trigonal Ga3PAs2 (space group P3m1) by DFT-PBE -> atomic volume 23 Å³ per atom
1T-TiSe2 by DFT (LDA) -> atomic volume 20 Å³ per atom; vs expt.: volume 21.80 Å³/atom (diffraction)
orthorhombic CeRbOSe (space group Pmm2), +3.6% biaxial strain in the (001) plane by PBE+D3(BJ) -> magnetization M 0.2 μB/atom
trigonal PtSeTe (space group P3m1) by vdW-DF-C09 -> theoretical bandgap 0.0 eV
tetragonal FeCuCa2O4 (space group P4/mmm), +3.6% biaxial strain in the (001) plane by DFT-r2SCAN -> magnetization M 0.5 μB/atom
fluorite-type SrF2, -0.8% biaxial strain in the (110) plane by DFT-PBEsol -> theoretical min. direct gap 6.967 eV
orthorhombic Mn2CdO4 (space group Fddd) by revPBE -> maximum atom-resolved spin moment 3.152 μB
cubic Ti2LiTe4 (space group Fd-3m) by DFT-PBE -> magnetization M 0.1 μB/atom